zinc blende GeSn / SevenNet-l3i5 (machine-learned potential) / shear modulus (Hill average): 15.55 GPa / Young's modulus (Hill average): 42.63 GPa / elastic constant C11: 73.63 GPa / elastic constant C12: 45.31 GPa / elastic constant C44: 16.56 GPa
CuAlPBr, sheet, -1% biaxial strain in its plane / LDA (remark: doubtful) / density of states within about 0.2 eV of the Fermi level: 0.575 states/eV per atom
FeTe (iron monotelluride), atomically thin sheet / r²SCAN / largest spin moment on one atom: 2.726 μB
HfN$_{8}$Nb$_{7}$ [#10] / PBE (remark: doubtful: it includes the strain energy of another functional's geometry) / energy of formation: -1.09 eV per atom
CuGaS$_{2}$ (copper gallium disulfide) [#156], (10$\bar{1}$0)-plane biaxial strain: -1% / r²SCAN (remark: doubtful: the average over energy may be far from the value at the Fermi level itself, and can even change the other way) / density of states within about 0.2 eV of the Fermi level: 0.091 states/eV per atom
FeSi-type RuSi [P213] / PBE / volume: 13.3 Å³ per atom
InPO$_{4}$ (indium(III) phosphate) [#62], -1.2% [010] uniaxial strain / r²SCAN / volume: 12.4 Å³ per atom [experiment: unstrained InPO4 (Cmcm): volume = 11.75 Å³/atom (diffraction)]
t-elemental selenium, P = 6 GPa / PBE+D3(BJ) (remark: without LO-TO splitting) / top optical phonon: 203 cm⁻¹ [experiment: Se (trigonal, P3121) at ambient pressure: highest zone-centre phonon = 233 cm⁻¹ (vibrational spectroscopy)]